Calculated properties

With r2SCANh, we obtain for fluorite cadmium(II) fluoride [Fm-3m] a bulk modulus of 115 GPa. Experiment gives it a bulk modulus of 100.53 GPa (fluorite, 295 K, isothermal, ultrasonic pulse).
With MS2, we obtain for CsHoZnTe3 [Cmcm] a lattice constant a of 4.364 Å, a lattice constant b of 17.123 Å and a lattice constant c of 11.543 Å. When it is measured, a = 4.376, b = 16.721, c = 11.582 Å (153 K, diffraction, on the paper's own axes).
With r2SCAN, we obtain for orthorhombic cesium lead tribromide a lattice constant a of 8.457 Å, a lattice constant b of 11.810 Å and a lattice constant c of 8.120 Å. Experiment gives it a = 5.874 Å (perovskite, on the paper's own axes).
With PBE+D3, we obtain for cubic perovskite lithium barium fluoride a volume of 12.8 Å³ per atom.
Calculations on NdTe2 (neodymium ditelluride) [P4/nmm] with BEEF-vdW (remark: 4f levels left out) yield a calculated band gap of 0.00 eV. Measurements on it find a band gap of 0.48 eV.
With OFR2, we obtain for NaCl-type silver(I) fluoride (remark: the same as without the splitting, since it is a metal in OFR2) a highest phonon at Γ with LO-TO splitting of 193 cm⁻¹. As measured, AgF (Fm-3m) has a zone-centre LO phonon of 9.6 THz (NaCl structure).
Calculations on chalcopyrite LiInTe2 [I-42d] with vdW-DF2 yield a volume of 36.2 Å³ per atom.
Calculations on cubic strontium germanate with revPBE+D3 yield an electronic permittivity of 5.10.